Calculated properties

HSE06@PBE gives a (110) slab of hafnium tin oxide HfSnO4 [I41md, tetragonal] (9.6 Å slab) a calculated band gap of 4.08 eV.
r2SCAN meta-GGA gives Ag4Mg2Ge2Te5S3 [P1] a calculated band gap of 0.64 eV.
DFT-LDA predicts that a (11-20) slab of CdGa4As4S [R3m, rhombohedral] (8.0 Å slab) has a calculated band gap of 1.26 eV.
PBE0@PBE gives a (010) slab of orthorhombic magnesium silicon nitride [Pna21, orthorhombic] (16.2 Å slab) a calculated band gap of 5.08 eV. In the lab, bulk MgSiN2 (wurtzite-type superstructure, orthorhombic, Pna21) shows a band gap of 5.6 eV (powder, X-ray absorption and emission spectroscopy).
PBE0 gives Cd4Hg2SeSTe4 [C2, monoclinic] a calculated band gap of 1.50 eV.
HSE06@PBE predicts that a (11-20) slab of w-boron nitride [P63mc, hexagonal] (8.9 Å slab) has a calculated band gap of 5.30 eV. Measurements on bulk BN (hexagonal, P63/mmc) find a band gap of 6.4 eV (approximate).
DFT (PBE) gives a (10-10) slab of platinum boride Pt2B [P63/mmc, hexagonal] (10.2 Å slab) a calculated band gap of 0.00 eV.
WC predicts that yttrium scandate [P21/m, monoclinic] has a calculated band gap of 4.09 eV. In experiments on YScO3 (amorphous), the band gap is 6.0 eV (film).
r2SCAN meta-GGA predicts that a (11-20) slab of ordered Mg0.25Hg0.25Zn0.5O [P3m1, trigonal] (5.0 Å slab) has a calculated band gap of 1.52 eV.
r2SCAN meta-GGA predicts that gallium selenide [P-6m2, hexagonal] has a calculated band gap of 1.23 eV. In experiments on GaSe (P-6m2), the band gap is 2.0 eV (300 K).
HSE06@PBE predicts that ordered Cd0.5Zn0.5S [P3m1, trigonal] has a calculated band gap of 2.43 eV.
r2SCAN meta-GGA gives a (111) slab of carbon [Fd-3m, cubic] (slab thickness 8.2 Å, H-passivated) a calculated band gap of 3.26 eV. In experiments on bulk C (diamond, Fd-3m), the band gap is 5.4 eV (300 K).
DFT (PBEsol) predicts that a (001) slab of lanthanum dicarbide (~13 Å thick, outermost C replaced by Si) has a calculated band gap of 0.00 eV.
DFT-LDA gives a (10-11) slab of NiAl4 intermetallic [R-3m, rhombohedral] (9.8 Å slab) a calculated band gap of 0.00 eV.
r2SCAN meta-GGA gives the scandium bismuth aluminum oxide Sc2BiAlO6 [R3, rhombohedral] a calculated band gap of 2.93 eV.
HSE06 hybrid DFT predicts that a (110) slab of tetragonal zircon bismuth vanadate [I41/amd, tetragonal] (5.2 Å slab) has a calculated band gap of 4.65 eV.